Calculated properties

We ran PET-OMat-S (machine-learned potential) on VIr (Cmcm, No. 63) and found that its volume is 13.9 Å³/atom. Measurements on VIr (P4/mmm) find a volume of 13.79 Å³/atom (diffraction). When AlGa4NPAs3 (Cm) is calculated with r2SCAN, the volume is 19.6 Å³/atom. We ran HISS on Sr2SnS4 (Ama2) and found that its volume is 27.1 Å³/atom. In the lab, it shows a volume of 26.61 Å³/atom (diffraction). We ran r2SCAN on ScO2 (C2/m, No. 12) (+1.5% uniaxial strain along [100]) and found that its volume is 10.6 Å³/atom. When Mg2C3 (C2/m, No. 12) (+3% biaxial strain in the (100) plane) is calculated with HISS, the volume is 11.1 Å³/atom. We ran HSE06 on Na2PtF6 (Fm-3m, No. 225) and found that its volume is 14.1 Å³/atom. We ran r2SCAN on Mn7Ir (I4/mmm, No. 139) (remark: doubtful) and found that its volume is 14.3 Å³/atom. When VSi3C4 (Cm, No. 8) is calculated with HSE06, the volume is 10.7 Å³/atom. We ran LDA on KCN (Cc, No. 9) and found that its volume is 20.6 Å³/atom. When BeZnS2 (P-4m2, No. 115) is calculated with PET-OMat-S (machine-learned potential), the volume is 17.2 Å³/atom. When TiCo2Al2 (I4/mmm, No. 139) is calculated with optB86b-vdW, the volume is 13.2 Å³/atom. We ran HSE06+D3(BJ) on Pt5S3Se5Te2 (P3m1, No. 156) (remark: doubtful: it relaxed to a cell whose proportions differ from the given one's by over 8%) and found that its volume is 19.1 Å³/atom. When Li4SrN2 (I4_1/amd, No. 141) is calculated with PBEsol, the volume is 13.7 Å³/atom. When Ag2GaBSe4 (I-4, No. 82) is calculated with PBEsol, the volume is 21.4 Å³/atom. When rock salt LiF is calculated with r2SCAN, the volume is 7.9 Å³/atom. Experiment gives it a volume of 8.17 Å³/atom (diffraction). We ran HISS on Ga2Al2N3As (Cmm2, No. 35) and found that its volume is 13.1 Å³/atom.